First-principles data

crystal; symmetry; case; functional; remark; result; measured
Ba3MgN; Pm-3m; -; optB88-vdW; -; volume 36.5 Å³ per atom; -
NaCd2GaO4; I-42m; -; DFT-PBEsol; -; "elastic constant C13 83.07 GPa; elastic constant C33 75.95 GPa; elastic constant C44 42.72 GPa; Poisson's ratio (Hill average) 0.383; longitudinal speed of sound in a polycrystal 4.498 km/s; transverse speed of sound in a polycrystal 1.962 km/s"; -
Rb2PbF2Cl2; I4/mmm; on the lattice of Cs2PbF2Cl2; HSE06+BSE; -; "binding energy of the lowest direct exciton 0.918 eV; energy of the lowest bright exciton 3.711 eV; refractive index at 589 nm with excitons 1.861"; -
alpha-germanium telluride; R3m; +1.5% shear strain between [0001] and [1-100]; HISS+SOC; -; calculated band gap 0.68 eV; unstrained GeTe (R3m): optical gap 0.8 eV (crystalline, approximate absorption edge, probably Burstein-shifted above the true gap)
ScIn2N3; P-3m1; -2.25% biaxial strain in the (0001) plane, other dimensions held; DFT-PBEsol; without LO-TO splitting; top optical phonon 624 cm⁻¹; -
Ga5Al3As8; R3m; -; PET-OMAD-S (machine-learned potential); -; volume 22.8 Å³ per atom; -
InPdCu2Sn8; I4/mmm; -; r²SCAN+rVV10; -; density of states within about 0.4 eV of the Fermi level 0.437 states/eV per atom; -
KNaCuAs; Ama2; -; PET-OMat-S (machine-learned potential); -; energy of formation -0.34 eV per atom; -
cubic CsCdCl3; Pm-3m; -; SevenNet-0 (machine-learned potential); -; volume 30.5 Å³ per atom; volume 28.12 Å³/atom (diffraction)
K2NiF4-type dicalcium silicate; I4/mmm; -; DFT-r2SCAN; -; energy of formation -3.21 eV per atom; Ca2SiO4 (β, P21/c): formation enthalpy -551.5 kcal/mol (298 K)
Lu4N3; I4/mmm; -; DFT-r2SCAN; -; calculated band gap 0.00 eV; -
Rh2CuGa; Fm-3m; -; DFT-PBEsol; -; resistivity at 300 K 8.0 μΩ cm; -
Cu2Al3; I4/mmm; -; DFT-r2SCAN; -; "density 5.023 g/cm³; mean distance to the nearest neighbour 2.605 Å; lattice constant a 2.750 Å; lattice constant c 18.18 Å; mean distance from the Cu site to its 8 nearest neighbours 2.605 Å"; -
Pb2CdSnSe4; P2/m; -; HISS; -; volume 26.9 Å³ per atom; -
KCu2VO4; I-42m; -; r²SCAN+rVV10; -; hole mass (harmonic mean over directions) 1.003 m_e; -
TlIn4Cl2Br3; C2/m; -; DFT-PBEsol; doubtful; mean electron mass 0.25 electron masses; -
Al8C2S7O; Cm; -; DFT-r2SCAN; -; energy of formation -1.08 eV per atom; -
La3In2Ga; P-3m1; -; r²SCAN+SOC; -; volume 29.6 Å³ per atom; -
WO3 (tungsten trioxide); Pbcm; +1.5% uniaxial strain along [100]; DFT-PBEsol; -; lowest optical phonon at the zone centre (negative if imaginary) -28.84 cm⁻¹; -
CsCl-type ScRh; -; -; PET-OMAD-S (machine-learned potential); -; "longitudinal speed of sound in a polycrystal 5.207 km/s; transverse speed of sound in a polycrystal 2.571 km/s; elastic Debye temperature 340.1 K"; Debye temperature 409 K (CsCl type, calorimetric, extrapolated to 0 K)
CsRbHOCl; P1; -; DFT-r2SCAN; -; "lattice constant a 4.482 Å; lattice constant b 4.488 Å; lattice constant c 6.968 Å; density 3.284 g/cm³; mean distance to the nearest neighbour 2.105 Å"; -
C2ClNO; P-1; at 1.5 GPa; rVV10; without LO-TO splitting; top optical phonon 2226 cm⁻¹; -
NbW2Mo9; Immm; -; PET-OMAD-S (machine-learned potential); -; volume 15.6 Å³ per atom; -
Rh2O3(II)-type gallium oxide; -; +1% biaxial strain in the (100) plane; DFT-HSE06; -; calculated band gap 4.22 eV; unstrained Ga2O3 (β, C2/m): band gap 4.6 eV
CsCu2BiCl6; R-3; -3% uniaxial strain along [0001]; DFT-r2SCAN; -; "lowest optical phonon at the zone centre (negative if imaginary) 24.08 cm⁻¹; mean electronic relative permittivity 3.339; long-wavelength refractive index (mean over directions) 1.827; birefringence (extraordinary less ordinary index) -0.318"; -
Ca4Zn; I4/mmm; -; DFT-HSE06; -; volume 36.3 Å³ per atom; -
Ta4CP2N; P-3m1; on the lattice of V4CP2N; WC; -; calculated band gap 0.00 eV; -
TaWNb2P4; Fmm2; -; DFT-PBEsol; -; volume 15.2 Å³ per atom; -
MgPtPd2; P4/mmm; -; HSE03; doubtful; mean Fermi velocity 4.377 10⁵ m/s; -
calcium metagermanate perovskite; Pnma; +0.5% uniaxial strain along [001]; DFT-r2SCAN; -; static permittivity 18.3; CaGeO3 (perovskite, Pnma): static permittivity 25 (approximate, decompressed high-pressure phase, infrared reflectivity)
Zr3Te2Se; R32; -; PET-OMat-S (machine-learned potential); -; energy of formation -1.02 eV per atom; -
V3Ag; Pm-3n; -; DFT-PBEsol; -; net moment 0.24 μB per atom; -